At the r2SCAN-L level, MnP-type WP in #62 (+2% biaxial strain in the (010) plane) shows a cell volume per atom of 15 Å³/atom. When unstrained WP (Pnma) is measured, the volume is 14.39 Å³/atom (diffraction).
At the EAM (force field) level, NiAg5 in #65 (+0.75% biaxial strain in the (001) plane) shows a cell volume per atom of 16 Å³/atom.
At the mBEEF level, K2SnHfTe4 in #10 shows a cell volume per atom of 35 Å³/atom.
According to HSE, PdPt2Sb2 in #166 (+1% uniaxial strain along [1-100]) has a cell volume per atom of 20 Å³/atom.